With HSE06, we obtain for ordered Mg0.75Hg0.25O [No. 31] a volume per atom of 13.1 A^3/atom.
Experimentally, TiGe2 (Fddd) has a volume of 15.97 Å³/atom (diffraction). Calculations on TiSi2-type titanium digermanide with GGA-PBEsol yield a volume per atom of 15.5 A^3/atom.
With r2SCAN+rVV10, we obtain for Cu2BeGeTe4 [I-4] a volume per atom of 25.3 A^3/atom.
With r2SCAN+U, we obtain for Sr2FeUO6 [No. 14] a volume per atom of 14.0 A^3/atom.
Calculations on BaCaMgP2 [Cmc21] with HSE06 yield a volume per atom of 26.0 A^3/atom.
With r²SCAN, we obtain for Mg2InN [P63/mmc] a volume per atom of 16.9 A^3/atom.
With r²SCAN, we obtain for As8Te3 [R-3m] a volume per atom of 25.6 A^3/atom.
With r²SCAN, we obtain for YCoSi2 [No. 63] a volume per atom of 16.1 A^3/atom.